DFT results

At the r²SCAN level, Ti$_2$TaSi (space group I-4, no. 82) shows an average volume per atom of 16.3 Å3/atom.
At the r²SCAN level, SrPdAs (space group P63/mmc) shows an average volume per atom of 23.7 Å3/atom.
At the r²SCAN+rVV10 level, SBrCl3 (space group Pc) shows an average volume per atom of 26.6 Å3/atom.
At the r²SCAN+rVV10 level, Li2CoRhO4 (space group R-3m) (no spin) shows an average volume per atom of 8.6 Å3/atom.
According to r²SCAN, Rb$_2$LiScF$_6$ (space group Fm-3m, no. 225) has an average volume per atom of 14.3 Å3/atom.
At the r²SCAN level, YMgPt2 (space group Fm-3m) shows an average volume per atom of 18.7 Å3/atom.
At the r²SCAN level, LiMn2Ni2P12 (space group Cm) (no spin) shows an average volume per atom of 14.0 Å3/atom.
According to r²SCAN, Sr$_2$ZrTiO$_6$ (space group P2$_1$/c, no. 14) has an average volume per atom of 12.9 Å3/atom.
At the HSE06 level, tantalum oxyphosphate (space group Cc, no. 9) shows an average volume per atom of 13.0 Å3/atom. Experiment gives TaO(PO4) (P21/c) a volume of 14.08 Å³/atom (diffraction).
According to r²SCAN+rVV10, TaNbS$_4$ (space group P-6m2, no. 187) has an average volume per atom of 19.5 Å3/atom.
According to r²SCAN+rVV10, CsIBr2 (space group R-3m) has an average volume per atom of 38.4 Å3/atom.
According to r²SCAN, AcB$_6$ (space group Im-3m, no. 229) has an average volume per atom of 10.2 Å3/atom.
According to HSE06, SrSc2S4 (space group Cmcm) has an average volume per atom of 21.6 Å3/atom. Measurements on SrSc2S4 (Pnma) find a volume of 21.44 Å³/atom (diffraction).
At the HSE06+D3 level, hexagonal GaTe (space group P63/mmc) shows an average volume per atom of 28.8 Å3/atom. Measurements on GaTe (C2/m) find a volume of 29.94 Å³/atom (diffraction).
According to r²SCAN+rVV10, CaHg$_2$Cl$_4$ (space group P2$_1$/c, no. 14) has an average volume per atom of 28.4 Å3/atom.
At the r²SCAN+rVV10 level, HgPdS$_2$ (space group P2$_1$/c, no. 14) shows an average volume per atom of 20.3 Å3/atom.
At the r²SCAN+rVV10 level, YGaS$_2$ (space group R-3m, no. 166) shows an average volume per atom of 23.6 Å3/atom.
At the r²SCAN level, NaHfF$_5$ (space group Cmcm, no. 63) shows an average volume per atom of 14.3 Å3/atom.
According to r²SCAN, chromium diphosphide (space group Pnnm, no. 58) (NM calculation) has an average volume per atom of 13.9 Å3/atom.
At the HSE06 level, Li$_2$MgZnSb$_2$ (space group Pmc2$_1$, no. 26) shows an average volume per atom of 22.1 Å3/atom.
At the r²SCAN level, MgHfSb (space group P4/nmm, no. 129) shows an average volume per atom of 22.7 Å3/atom.
According to PBE, Th$_2$Pt$_2$Te (space group I4/mmm, no. 139) has an average volume per atom of 26.3 Å3/atom.
According to rev-vdW-DF2, HfGeTe4 (space group Cmc21) has an average volume per atom of 29.4 Å3/atom. Measurements on it find a volume of 29.03 Å³/atom (290 K, diffraction).
At the r²SCAN+rVV10 level, KNa$_3$InBr$_5$ (space group I4mm, no. 107) shows an average volume per atom of 29.8 Å3/atom.